[OFR2] AuCu3-type Pd3Yb: volume = 16 Å³ per atom; vs experiment: volume = 16.41 Å³/atom (diffraction)
[HSE06] CdZn2S2Se [P63mc]: volume = 23 Å³ per atom
[Stillinger-Weber (force field)] Zn4SeTeS2 [Cm]: volume = 23 Å³ per atom
[MACE-MPA-0 (machine-learned potential)] CoIn2 [I4/mcm]: volume = 19 Å³ per atom; vs experiment: CoIn2 (Fddd): volume = 18.46 Å³/atom (diffraction)
[r2SCAN+rVV10] CoRhP [P4/nmm]: volume = 12 Å³ per atom
[PET-OMat-S (machine-learned potential)] Ni3CoFe [R3m]: volume = 11 Å³ per atom
[PBE0] Ni4TiZr3Ge4 [P-43m]: volume = 16 Å³ per atom
[PBEsol] AuSr2P [R3m] (remark: doubtful: it relaxed to a cell whose proportions differ from the given one's by over 8%): volume = 30 Å³ per atom